Computed values

According to MS-PBEl, trigonal TiVInC (P-3m1) has a density of states within about 0.2 eV of the Fermi level of 0.584 states/eV per atom.
According to SevenNet-l3i5 (machine-learned potential), orthorhombic TaW$_{2}$C$_{2}$ (Immm) has a shear modulus (Hill average) of 87.37 GPa, a Young's modulus (Hill average) of 238.3 GPa, a Poisson's ratio (Hill average) of 0.364, a longitudinal speed of sound in a polycrystal of 5.106 km/s, a transverse speed of sound in a polycrystal of 2.363 km/s and an elastic Debye temperature of 344.7 K.
According to hybrid DFT (HSE06), hexagonal VIr$_{3}$ (P6$_{3}$/mmc) has a lowest optical phonon at the zone centre (negative if imaginary) of 86.59 cm⁻¹.
At the DFT-PBEsol level, Zr3TaC (Pm-3m) shows a density of states within about 0.4 eV of the Fermi level of 0.939 states/eV per atom.
According to HISS+SOC, rhombohedral InGa$_{2}$AlAs$_{4}$ (R3m) has a volume of 23.8 Å³ per atom.
According to DFT-PBEsol, tetragonal Fe$_{2}$B (I4/mcm) (at 4 GPa) has a lowest optical phonon at the zone centre (negative if imaginary) of 181.5 cm⁻¹.
According to DFT-PBEsol, monoclinic SrAl$_{4}$O$_{7}$ (C2/c) has a static dielectric constant of 8.3.
At the DFT-PBEsol level, tetragonal Fe$_{3}$CoMn$_{2}$ (P4/mmm) (at 2.5 GPa) (remark: doubtful) shows a volume of 10.2 Å³ per atom.
According to hybrid DFT (HSE06), NaBHfO4 (I-4) has a calculated band gap of 5.82 eV.
At the HSE12s level, trigonal Mo$_{2}$C (P-31m) shows a volume of 12.1 Å³ per atom.
According to hybrid DFT (HSE06), Ti$_{2}$AlC MAX phase has a volume of 13.7 Å³ per atom.
According to WC, monoclinic La$_{2}$YFe$_{2}$RuSi$_{6}$ (C2/m) has a volume of 17.7 Å³ per atom.
At the r2SCAN+D3(BJ) level, Hg2Br3I (Cm) (at 2 GPa) shows a lowest optical phonon at the zone centre (negative if imaginary) of 18.21 cm⁻¹.
According to PET-OMAD-S (machine-learned potential), tetragonal ScAlPAs (P-4m2) has a formation energy of -0.63 eV per atom.
At the PET-OMAD-S (machine-learned potential) level, orthorhombic In$_{2}$HfO$_{5}$ (Cmcm) shows a lowest optical phonon at the zone centre (negative if imaginary) of 73.64 cm⁻¹, a mean lattice thermal conductivity at 300 K of 6.216 W/(m K) and a mean lattice thermal conductivity at 300 K with a single isotope of each element of 6.224 W/(m K).
According to PET-OMAD-S (machine-learned potential), orthorhombic Cs$_{2}$AgAuTiS$_{4}$ (C222) (at 2 GPa) has a volume of 24.8 Å³ per atom.
At the optB88-vdW level, monoclinic Zn$_{2}$Sn$_{2}$SbP$_{3}$ (C2) (remark: doubtful: it includes the strain energy of another functional's geometry) shows a formation energy of -0.14 eV per atom.
At the GFN1-xTB (tight binding) level, β-Ga$_{2}$O$_{3}$ (-1.5% biaxial strain in the (010) plane) shows a volume of 11.0 Å³ per atom. Experimentally, unstrained Ga2O3 (C2/m) has a volume of 10.44 Å³/atom (273 K, diffraction).
At the DFT-PBEsol level, orthorhombic HfTi$_{2}$ZrO$_{8}$ (Imm2) shows a lowest optical phonon at the zone centre (negative if imaginary) of 56.93 cm⁻¹.
According to optB88-vdW, monoclinic Ge$_{5}$C$_{3}$ (Cm) (+2% biaxial strain in the (001) plane) has a density of states within about 0.2 eV of the Fermi level of 0.086 states/eV per atom.
According to DFT-PBEsol, tetragonal Ca$_{2}$Ir$_{2}$GaSi (P4mm) has a volume of 20.0 Å³ per atom.
According to DFT-PBEsol, Ga4P2AsSb (P-4m2) has a transverse speed of sound in a polycrystal of 2.961 km/s and an elastic Debye temperature of 345.6 K.
At the DFT (r2SCAN) level, tetragonal CaZnGa$_{2}$Al (I-4m2) shows a calculated band gap of 0.00 eV.
At the DFT (r2SCAN) level, tetragonal Ru$_{2}$CoAl$_{3}$ (P4/mmm) shows a density of states within about 0.2 eV of the Fermi level of 0.607 states/eV per atom, a shear modulus (Hill average) of 122.6 GPa, a Young's modulus (Hill average) of 308.1 GPa, an elastic constant C11 of 342.6 GPa, an elastic constant C12 of 138.3 GPa and an elastic constant C13 of 145.3 GPa.